ordered Si<sub>0.5</sub>Sn<sub>0.5</sub> in No. 8, biaxial ε<sub>∥</sub> = +0.75%, (001) plane / r2SCAN / longest Si–neighbour distance in the first coordination sphere 2.616 angstrom / ε<sub>zz</sub> (z normal to the (001) plane) -0.486 %
InAlP2 in P-4m2, -1% biaxial strain in the (001) plane / PBEsol / length of lattice vector a 3.970 angstrom / c-axis length 11.46 angstrom / density 3.746 g/cc / mean nearest-neighbour (NN) spacing 2.429 angstrom / shortest bond length from Al to its first coordination sphere 2.377 angstrom / longest Al–neighbour distance in the first coordination sphere 2.389 angstrom
C1 N4 Si2 in No. 11, -1% [010] uniaxial strain / HSE06@PBE / calculated minimum direct energy gap 4.069 eV
L11 PtCu in No. 166, under 12 GPa / PBEsol / dilatation ΔV/V -4.541 %
thortveitite-type cadmium pyroarsenate / rVV10 / electron band mass 0.27 m0
Al1 Cu1 In1 in No. 216 / SCAN / mean atomic volume 17.8 Å³ per atom
wurtzite Si<sub>0.5</sub>Ge<sub>0.5</sub> / PBEsol / mean atomic volume 21.2 Å³ per atom
Cd3 Co2 Mg1 O6 in No. 157 / PBEsol (remark: not the ground state) / magnetic moment per atom 0.51 Bohr magnetons per atom
hexagonal-diamond Ge in P63/mmc, -2.25% uniaxial strain along [11-20], other dimensions held / PBEsol (remark: without LO-TO splitting) / highest optical phonon frequency at Γ 296 cm⁻¹; vs lab value: unstrained Ge (4-layer polytype, P63/mmc): highest zone-centre phonon 299 cm⁻¹ (powder, Raman)
chalcopyrite copper gallium selenide, under 6 GPa / PBEsol / mean atomic volume 20.0 Å³ per atom; vs lab value: CuGaSe2 (I-42d) at ambient pressure: volume 21.76 Å³/atom (293 K, diffraction)
Co2 Ni1 Si6 in No. 139, biaxial ε<sub>∥</sub> = -1.2%, (001) plane / PBEsol / mean atomic volume 12.5 Å³ per atom
NaSbBr4, sheet, on the lattice of AgSbBr4 / LDA / electron affinity 4.88 eV
Co1 Ni1 Se2 in No. 164, under biaxial strain of +2% in the (0001) plane, other dimensions fixed / WC / calculated VBM–CBM gap 0.00 eV
Co1 Ru1 in No. 10 / MACE-MPA-0 (machine-learned potential) / incompressibility 249 GPa
As1 O4 P1 in No. 62, biaxial ε<sub>∥</sub> = -2.4%, (001) plane / PBE+D3(BJ) (remark: doubtful) / ε<sub>zz</sub> (z normal to the (001) plane) 3.780 %
Ge1 Pt1 Zr1 in No. 216 / LDA / static k value 20.6